Simulation summary

1. Mn2FeCoC4 (I-4), -2.4% uniaxial strain along [001]: PBEsol lattice constant a 4.273 Å, lattice constant c 8.258 Å, density 6.006 g/cm³, mean distance to the nearest neighbour 1.822 Å, shortest distance from Fe to its first shell of neighbours 1.815 Å, longest distance from Fe to its first shell of neighbours 1.815 Å
2. ZnHgBeS3 (Imm2): r2SCAN lattice constant a 3.741 Å, lattice constant b 3.752 Å, lattice constant c 16.77 Å, density 5.237 g/cm³, mean distance to the nearest neighbour 2.280 Å
3. Ni4Co2FeMn (Pmm2), -1.5% biaxial strain in the (001) plane: r2SCAN lattice constant a 3.457 Å, lattice constant b 3.513 Å, lattice constant c 7.267 Å, density 8.717 g/cm³, mean distance to the nearest neighbour 2.465 Å, shortest distance from Mn to its first shell of neighbours 2.465 Å
4. beta-tungsten monoboride, +1.2% biaxial strain in the (001) plane: r2SCAN lattice constant a 3.199 Å, lattice constant b 8.552 Å, lattice constant c 3.067 Å, density 15.41 g/cm³, mean distance to the nearest neighbour 2.091 Å, shortest distance from W to its first shell of neighbours 2.329 Å; vs experimental value: WB (Cmcm): a = 3.135, b = 8.454, c = 3.066 Å (on the paper's own axes); unstrained WB (β, Cmcm): density 16 g/cm³
5. PtSn2TaSe8 (P3m1): r²SCAN+rVV10 lattice constant a 3.721 Å, lattice constant c 24.27 Å, density 7.106 g/cm³, mean distance to the nearest neighbour 2.632 Å
6. ScMn2Al5 (I4/mmm), -0.8% biaxial strain in the (001) plane: r2SCAN lattice constant a 3.944 Å, lattice constant c 15.69 Å, density 3.943 g/cm³, mean distance to the nearest neighbour 2.629 Å, shortest distance from Al to its first shell of neighbours 2.576 Å, longest distance from Al to its first shell of neighbours 2.921 Å
7. NCl (P-1): rev-vdW-DF2 (remark: doubtful) lattice constant a 3.748 Å, lattice constant b 5.056 Å, lattice constant c 5.249 Å
8. AlInCu2O4 (P2/m): PBEsol lattice constant a 5.409 Å, lattice constant b 3.060 Å, lattice constant c 5.970 Å, density 5.881 g/cm³, mean distance to the nearest neighbour 1.884 Å, β of the conventional cell 108.0 °
9. Cr3C2 (Cmcm), +3% biaxial strain in the (001) plane: r2SCAN lattice constant a 2.896 Å, lattice constant b 9.446 Å, lattice constant c 6.688 Å, density 6.535 g/cm³, mean distance to the nearest neighbour 1.974 Å, shortest distance from Cr to its first shell of neighbours 1.934 Å; vs experimental value: unstrained Cr3C2 (Pnma): density 6.68 g/cm³ (288 to 298 K)
10. Se2S (P1), -2.4% biaxial strain in the (001) plane: HSE06+D3 lattice constant a 5.704 Å, lattice constant b 5.742 Å, lattice constant c 5.995 Å, density 3.322 g/cm³, mean distance to the nearest neighbour 2.207 Å, shortest distance from S to its first shell of neighbours 2.181 Å
11. CsK2RhO2 (I4/mmm), +2% biaxial strain in the (001) plane: HSE06 lattice constant a 5.495 Å, lattice constant c 9.797 Å, density 3.884 g/cm³, mean distance to the nearest neighbour 2.377 Å, shortest distance from Cs to its first shell of neighbours 3.023 Å, longest distance from Cs to its first shell of neighbours 3.023 Å
12. ordered Hf0.125Zr0.875 (Immm), +1.2% biaxial strain in the (100) plane: r2SCAN lattice constant a 3.120 Å, lattice constant b 10.04 Å, lattice constant c 12.01 Å, density 7.215 g/cm³, mean distance to the nearest neighbour 2.986 Å, shortest distance from Zr to its first shell of neighbours 2.949 Å
13. Al4CuTi5 (P4/mmm): r2SCAN lattice constant a 2.809 Å, lattice constant c 19.83 Å, density 4.359 g/cm³, mean distance to the nearest neighbour 2.774 Å
14. LuGa2Al2 (I4/mmm), -1% biaxial strain in the (001) plane: r2SCAN lattice constant a 4.018 Å, density 6.758 g/cm³, mean distance to the nearest neighbour 2.607 Å, shortest distance from Ga to its first shell of neighbours 2.407 Å, longest distance from Ga to its first shell of neighbours 2.568 Å, strain normal to the (001) plane 0.860 %
15. Ir2ZrSiGe (I4mm), -4.5% uniaxial strain along [001]: r2SCAN lattice constant a 4.060 Å, lattice constant c 28.72 Å, density 12.13 g/cm³, mean distance to the nearest neighbour 2.464 Å, shortest distance from Ir to its first shell of neighbours 2.356 Å, longest distance from Ir to its first shell of neighbours 2.431 Å
16. WMoV9 (Cm), at 3 GPa: r2SCAN lattice constant a 12.43 Å, lattice constant b 4.270 Å, lattice constant c 6.494 Å, density 8.227 g/cm³, mean distance to the nearest neighbour 2.543 Å, shortest distance from W to its first shell of neighbours 2.534 Å